ZrTiSe2Te2 in P2/m, neutral Zr vacancy, under -0.8% of biaxial strain in the (001) plane (on the ordered crystal's own axes), 24-atom cell by LDA → density of states within about 0.4 eV of the Fermi level 0.383 states/eV per atom
Sr2H3I in P-3m1, (11-20) slab, d_slab = 10.6 Å by r²SCAN → theoretical band gap 2.84 eV
Pd3Ru2PtSi3 in Amm2 by GGA-PBE (remark: doubtful: it includes the strain energy of another functional's geometry) → formation energy -0.50 eV per atom
Mo3S4Se2, ultrathin sheet by r2SCAN+D3(BJ) (remark: doubtful) → ionization potential 5.66 eV
β-SiC, P_C center, 1 in every 27 substituted by HSE (remark: doubtful) → net spin moment of the cell 0.250 μB, largest spin moment on one atom 0.004 μB
H4MnO2Cl2 in C2/m, S_Cl center, 1 in every 8 substituted by r²SCAN (remark: not the ground state) → net spin moment of the cell 19 μB, largest spin moment on one atom 4.548 μB
alpha-RbAlF4 in P4/mbm, Zn substituting for Al, 1 in 4 by GGA-PBE → lattice constant a 5.296 Å, lattice constant c 6.363 Å, mean distance from the doped site to its 6 nearest neighbours 1.966 Å, change in volume per atom 2.276 %
Si2GeSn in P3m1, (11-20) slab, H-terminated 4.0 Å slab by LDA → electron affinity 3.15 eV
SnGeSi2O8 in C2, V_O^0 center (site 3 of 4), 24-atom host supercell, chemical potentials taken from the elemental phases by MACE-MPA-0 (machine-learned potential) → formation energy 4.13 eV
3R-MoS2 in R3m, ultrathin sheet, 3-layer-thick film by PBE+D3(BJ) → mean distance to the nearest neighbour 2.400 Å, height between the outermost atoms 15.16 Å, mean spacing of the layers 6.014 Å
rock-salt ScSb, (001) slab, d_slab = 5.9 Å by GGA-PBE → mean distance to the nearest neighbour 2.922 Å, distance between the film's outermost nuclei 3.331 Å, shortest distance between two atoms 2.922 Å
Mg3Zn2O5, (100) surface slab, t_film ≈ 13 Å, surface ∥ parent {211}_cubic, outermost Zn → Cu by GGA-PBEsol → work function 5.77 eV
γ-TaNO, (100) slab, d_slab = 18.7 Å by GGA-PBEsol → electron affinity 4.67 eV
GeSiO4 in Cc, (010) slab, d_slab = 4.4 Å by PET-MAD-S 1.6 (machine-learned potential) → surface energy 0.55 J/m²
Ga5AsSb4 in Imm2, (100) slab, d_slab = 8.7 Å by GGA-PBE → mean distance to the nearest neighbour 2.601 Å, distance between the film's outermost nuclei 7.192 Å, shortest distance between two atoms 2.473 Å
ZnSiCS, (11-20) surface slab, approximately 8 Å thick, indexed in the unit cell of the ordered structure by vdW-DF → theoretical smallest direct gap 0.671 eV
In2Ga4SeS5, V_Ga^0 center (site 3 of 4) in a sheet, 36-atom host supercell, chemical potentials taken from the elemental phases by LDA (remark: doubtful: it includes the strain energy of another functional's geometry) → formation energy 2.60 eV
ZnAl2 in Immm, (001) slab, d_slab = 16.9 Å by GGA-PBEsol → surface energy 1.07 J/m²
CsO in Immm, (010) surface, 6.4 Å film by HSE06@PBE → theoretical band gap 2.57 eV
hexagonal CdS, (10-10) slab, d_slab = 14.5 Å by PBE0@PBE → electron affinity 4.11 eV [measured: CdS (P63mc): electron affinity = 4.5 eV (n-type)]
ScInN2 in P4/mmm by PET-MAD-S 1.6 (machine-learned potential) → formation energy -1.05 eV per atom
D03 Fe3Al by rSCAN → density of states within about 0.4 eV of the Fermi level 0.777 states/eV per atom, spin polarisation near the Fermi level -55.82 %, largest spin moment on one atom 2.566 μB [measured: ordered moment = 2.2 μB (for Fe, Fe site with eight Fe neighbours)]
AgAlS2 in P3m1, (11-20) surface, 12.2 Å film by GGA-PBE → ionization potential 5.88 eV
TiNiSi4 in R-3m, (11-20) surface, 3.6 Å film by GGA-PBE → theoretical band gap 0.00 eV
diamond-cubic Ge in Fd-3m, (001) slab, H-terminated 9.9 Å slab by optB88-vdW → ionization potential 4.88 eV
rock-salt BaO in Fm-3m, (001) surface, 8.2 Å film by HSE06@PBE → electron affinity 1.00 eV [measured: BaO (Fm-3m): electron affinity = 0.57 eV (powder, quoted from Tsou and Hensley)]
zircon-type LaVO4, (110) slab, d_slab = 7.9 Å by PET-OMat-S (machine-learned potential) → surface energy 0.62 J/m²
Zn2Cd2Se3Te in P3m1 by GGA-PBEsol → lattice constant a 4.204 Å, lattice constant c 13.85 Å
Sb2Te3, V_Sb^0 center in a sheet, calculated in a cell of 35 atoms by GGA-PBE (remark: doubtful) → work function 5.03 eV
CSi4 in C2/m, P_Si center (site 1 of 4), 12.5% P-doped by GGA-PBE → density of states within about 0.4 eV of the Fermi level 0.302 states/eV per atom
NiIn4 in Ccce, (110) slab, d_slab = 8.2 Å by GGA-PBEsol → surface energy 0.73 J/m²
MoSSe in P63mc, ultrathin sheet, 3-layer-thick film by PBE+D3(BJ) (remark: doubtful) → ionization potential 3.83 eV